DFT results

Calculations on hexagonal cesium cadmium chloride in P63/mmc, #194 with HSE yield a theoretical smallest direct band-gap energy E_g,dir of 4.01 eV. Measurements on it find an optical gap of 4.75 eV (optical absorption).

With r²SCAN, we obtain for Al3Ga6Co2Ba in P6/mmm, #191 a formation energy per atom of -0.4 eV/atom.

With r²SCAN, we obtain for Pt2Li2H3 in Cmmm, #65 a theoretical density of 10.67 g/cm³, a decomposition energy (negative if stable) of 19 meV per atom, an energy of cohesion of 3.54 eV/atom and a total DOS at the Fermi energy of 0.17 per eV per atom.

With r²SCAN, we obtain for KHfF5 in Pnma an ε_s of 6.